r2SCAN+SOC predicts that Ti<sub>2</sub>MoPt [P4/mmm, no. 123] has a formation energy of -0.7 eV per atom. r2SCAN-L predicts that Sc<sub>3</sub>Au<sub>2</sub>Zn<sub>4</sub> [C2/m, no. 12] (remark: doubtful: it includes the strain energy of another functional's geometry) has a formation energy of -0.5 eV per atom. PBEsol gives PtPd<sub>2</sub>Sn [P4/mmm, no. 123] a formation energy of -0.5 eV per atom. r²SCAN predicts that MnPd<sub>11</sub> [Immm, no. 71] (spin-polarized, FM) (remark: doubtful: it includes the strain energy of another functional's geometry) has a formation energy of -0.1 eV per atom. HSE06 gives Hf3ScBi2As2 [P3m1] a formation energy of -0.9 eV per atom. PBEsol gives Cs2TlBr3 [Immm] a formation energy of -1.6 eV per atom. r²SCAN predicts that CrSn2 [I4/mcm] (remark: doubtful: it includes the strain energy of another functional's geometry) has a formation energy of 0.3 eV per atom. PBEsol gives ordered ZnSn₀.₅Si₀.₅Sb₂ [I-4] a formation energy of 0.0 eV per atom. r2SCAN-L predicts that GeSnS<sub>2</sub>Se<sub>2</sub> [Cm, no. 8] (remark: doubtful: it includes the strain energy of another functional's geometry) has a formation energy of -0.3 eV per atom. SG4 gives RbNaCu<sub>4</sub>Cl<sub>4</sub>I<sub>2</sub> [Pm, no. 6] a formation energy of -0.8 eV per atom. PBEsol predicts that KInPo [P21/m] has a formation energy of -0.5 eV per atom. PBEsol predicts that ZrV<sub>2</sub>Te<sub>4</sub> [Cm, no. 8] has a formation energy of -0.5 eV per atom. PET-MAD-S 1.6 (machine-learned potential) gives Sn<sub>3</sub>Mg<sub>2</sub>SeTe<sub>4</sub> [R3m, no. 160] a formation energy of -0.6 eV per atom. r2SCAN+rVV10 predicts that BaSrPbRuO<sub>6</sub> [F-43m, no. 216] (remark: not the ground state) has a formation energy of -2.0 eV per atom. r²SCAN gives RbNaPb2P2 [P3m1] a formation energy of -0.4 eV per atom. r²SCAN predicts that ordered SnS₀.₂₅Se₀.₂₅Te₀.₅ [C2/m] has a formation energy of -0.3 eV per atom. HSE06 gives BaAg<sub>2</sub>AlSe<sub>4</sub> [I-42m, no. 121] a formation energy of -1.0 eV per atom. r²SCAN predicts that Cu<sub>2</sub>ZnSnS<sub>4</sub> [Ama2, no. 40] has a formation energy of -0.5 eV per atom. Experiment gives Cu2ZnSnS4 (I-4) a formation enthalpy of -467.6 kJ/mol, or -0.6058 eV/atom. SG4 predicts that Hf<sub>2</sub>ZrGe<sub>2</sub> [P4/mbm, no. 127] has a formation energy of -0.9 eV per atom. LDA gives RhAgCuAl<sub>5</sub> [P3m1, no. 156] (remark: doubtful: it includes the strain energy of another functional's geometry) a formation energy of -0.3 eV per atom. RPA@r2SCAN predicts that Ta<sub>5</sub>Cr<sub>3</sub> [P4/mmm, no. 123] has a formation energy of 0.0 eV per atom. HSE06 predicts that Zn<sub>2</sub>GePbP<sub>4</sub> [I-4, no. 82] (remark: doubtful: it includes the strain energy of another functional's geometry) has a formation energy of -0.1 eV per atom. HSE06 gives CrPt<sub>4</sub>NiP [P4/mmm, no. 123] (remark: doubtful) a formation energy of -0.5 eV per atom. TPSS gives NbVRu3Si2 [R3m] (remark: doubtful: it includes the strain energy of another functional's geometry) a formation energy of -0.5 eV per atom.